Calculated properties

formula  symmetry  system  theory  remark  result  measured
Ag  Fm3̄m  -  DFT (r2SCAN)  -  DOS within ~0.2 eV of E_F 0.257 states/eV per atom; average v_F 14.73 10⁵ m/s; ħω_p (directional average) 9.343 eV; direction-averaged ρλ 8.495 10⁻¹⁶ Ω m²  plasma energy = 9.1 eV (Drude, interband term separate)
HfZr3C4  P4/mmm  -  DFT (r2SCAN)  -  formation enthalpy -1.1 eV atom⁻¹  -
layered LiRhO2  R-3m  -1% biaxial strain in the (0001) plane  MS2  -  calculated lowest direct bandgap 2.250 eV  -
B1 KI  -  -  PET-OMAD-S (machine-learned potential)  -  volume 43 Å^3/atom  volume = 44.09 Å³/atom (diffraction)
AuCu3-type LaTl₃  -  -  DFT-PBEsol  -  Poisson's ratio (Voigt–Reuss–Hill average) 0.304; isotropic aggregate V_P 2.772 km s⁻¹; S-wave velocity of the polycrystalline material 1.470 km s⁻¹; Debye temperature Θ_D from the average sound velocity 162.0 K  -
Y4BiAs3  Pm-3m  -  PET-OMAD-S (machine-learned potential)  -  formation enthalpy -1.4 eV atom⁻¹  -
cubic TiC  -  pressurized to 6 GPa  MS2  -  calculated band gap 0.0 eV  -
B2 TiOs  -  -  DFT-PBEsol  -  DOS within ~0.2 eV of E_F 0.214 states/eV per atom; ħω_p (directional average) 4.658 eV; direction-averaged ρλ 18.11 10⁻¹⁶ Ω m²  -
B2 YZn  -  -  PET-OMAD-S (machine-learned potential)  -  polycrystalline shear modulus in the Voigt-Reuss-Hill approximation 30.30 GPa; modulus of elasticity (Hill average) 77.68 GPa; elastic constant C11 83.12 GPa; elastic constant C12 47.38 GPa; elastic constant C44 43.17 GPa; Poisson's ratio (Voigt–Reuss–Hill average) 0.282  C11 = 94 GPa, C12 = 46.5 GPa (single crystal, single-crystal measurement), C44 = 47.3 GPa (single crystal, single-crystal measurement)
NiH  Fm-3m  -  DFT-PBEsol  -  λ 0.196; electron mean free path at room temperature 17.79 nm  -
Ti₂CuAl  P4/mmm  -  DFT (r2SCAN)  -  direction-averaged ρλ 12.26 10⁻¹⁶ Ω m²; (ρλ)_ab 10.05 10⁻¹⁶ Ω m²; ρλ along the c-axis 21.90 10⁻¹⁶ Ω m²; Poisson's ratio (Voigt–Reuss–Hill average) 0.302; isotropic aggregate V_P 6.367 km s⁻¹; S-wave velocity of the polycrystalline material 3.394 km s⁻¹  -
Zr₃CN  R3m  -  PET-OMat-S (machine-learned potential)  doubtful: the cell is unstable against strain in DFT  compression modulus 162 GPa  -